First-principles data

When Al3Ga4N4As3 in R3m is calculated with PET-OMAD-S (machine-learned potential), the volume is 15 Å³/atom.
When WNb2MoSe8 in Pmm2 is calculated with OFR2, the density of states within about 0.4 eV of the Fermi level is 0.517 states/eV per atom.
We ran r2SCAN+D3(BJ) on Se3Te2 in Cc (biaxial ε∥ = +3.6%, (001) plane) and found that its mean electron effective mass is 0.49 m_e.
When PtNiSi in P4/nmm is calculated with PET-OMat-S (machine-learned potential), the volume is 13 Å³/atom.
When AlV4B5 in Amm2 (at a pressure of 4.5 GPa) is calculated with DFT (r2SCAN), the density of states within about 0.2 eV of the Fermi level is 0.438 states/eV per atom.
We ran PBEsol+SOC on GaCu3 in Fm-3m and found that its volume is 12 Å³/atom.
We ran PET-OMAD-S+D3(BJ) (machine-learned potential) on C4H6O2Te2 in P-1 and found that its volume is 12 Å³/atom.
We ran DFT (r2SCAN) on Ba2NiN2 in I4/mmm and found that its net magnetic moment is 0.4 μB/atom.
We ran HSE06+D3 on C18H10Cl2O2S2 in P-1 (at a pressure of 2 GPa) and found that its volume is 10 Å³/atom. Experiment gives C18H10Cl2O2S2 (P-1) at ambient pressure a volume of 11.20 Å³/atom (130 K, diffraction).
When Zn4Cd2S5Te in P3 (biaxial ε∥ = -4.5%, (0001) plane) is calculated with DFT (r2SCAN), the volume is 21 Å³/atom.
When Rb6H4ClF in C2/m is calculated with DFT-PBEsol, the static dielectric constant is 9.
We ran DFT-PBEsol on L12 Pd3Cr (biaxial ε∥ = +1.6%, (001) plane) and found that its volume is 14 Å³/atom.
We ran SevenNet-0 (machine-learned potential) on Li4CaAs2 in R-3m and found that its shear modulus (Hill average) is 25.51 GPa, its Young's modulus (Hill average) is 63.54 GPa, its elastic constant C11 is 89.04 GPa, its elastic constant C12 is 31.47 GPa, its elastic constant C13 is 18.69 GPa and its elastic constant C33 is 65.81 GPa.
When NiTl2Cl5 in I4mm is calculated with mBJ, the net magnetic moment is 0.1 μB/atom.
We ran HSE06+D3(BJ) on C12Cl8N4S2 in C2/m and found that its calculated band gap is 1.0 eV.
When Li3SbS4 in I4/mmm (at a pressure of 6 GPa) is calculated with DFT (r2SCAN) (remark: doubtful: the average over energy may be far from the value at the Fermi level itself, and can even change the other way), the density of states within about 0.2 eV of the Fermi level is 0.417 states/eV per atom.
When SnPb2S3 in Amm2 ([001] axis strained by -1.5%, remaining dimensions unchanged) is calculated with hybrid DFT (HSE06), the calculated smallest direct gap is 1.220 eV.
We ran HSE06+D3(BJ) on Nb5S2 in I4/mmm and found that its calculated band gap is 0.0 eV.
We ran DFT (r2SCAN) on BaAs3 in C2/m (-1% uniaxial strain along [001]) and found that its density of states within about 0.2 eV of the Fermi level is 0.053 states/eV per atom, its energy relative to the unstrained cell is 0.480 meV/atom and its uniaxial stress, positive in tension is -0.516 GPa.
We ran HISS on β-ZrSi in Cmcm (+0.75% uniaxial strain along [100]) and found that its density of states within about 0.2 eV of the Fermi level is 0.215 states/eV per atom, its mean Fermi velocity is 5.671 10⁵ m/s, its energy relative to the unstrained cell is 0.521 meV/atom and its uniaxial stress, positive in tension is 1.382 GPa.
We ran DFT-PBEsol on Np2KTe6 in Immm and found that its volume is 32 Å³/atom.
When COSe in R3m (biaxial ε∥ = +3%, (10-10) plane) is calculated with SevenNet-l3i5+D3(BJ) (machine-learned potential), the lowest optical phonon at the zone centre (negative if imaginary) is 39.88 cm⁻¹.
We ran MACE-MPA-0 (machine-learned potential) on CuMnLaP2 in F222 and found that its lowest optical phonon at the zone centre (negative if imaginary) is 54.32 cm⁻¹.
We ran MS-PBEl on Mn2PdAl3 in P4/mmm (spins alternating (110) planes) and found that its net magnetic moment is 0.0 μB/atom.
We ran rVV10 on Co4FeNi5 in P4/mmm (lattice parameters set to Mn5FeCo4 values) and found that its density of states within about 0.2 eV of the Fermi level is 1.717 states/eV per atom, its spin polarisation near the Fermi level is -77.66 % and its largest spin moment on one atom is 2.719 μB.
We ran r2SCAN+D3(BJ) on C7H4NiO2S7 in C2/c (at a pressure of 4 GPa) and found that its longest distance from H to its first shell of neighbours is 1.089 Å and its change in volume is -15.30 %.
We ran PBE+U on Gd3Pd6In2Sn3 in Pmmn and found that its lattice constant a is 4.580 Å, its lattice constant b is 12.96 Å and its lattice constant c is 10.01 Å.
When X2-Sc2SiO5 in C2/c (biaxial ε∥ = -0.75%, (001) plane) is calculated with hybrid DFT (HSE06), the calculated band gap is 6.5 eV.
We ran MS1 on MoN in Pm-3m and found that its density of states within about 0.2 eV of the Fermi level is 0.365 states/eV per atom and its energy relative to the P63/mmc structure is 30.27 meV/atom.
When spinel MoLi2O4 is calculated with evGW0@r2SCAN, the calculated band gap is 6.8 eV.
When NbCoSr2O6 in Fm-3m is calculated with vdW-DF3-opt2, the volume is 12 Å³/atom.
We ran hybrid DFT (HSE06) on ZnSnSeTe in P21/m and found that its calculated band gap is 0.9 eV.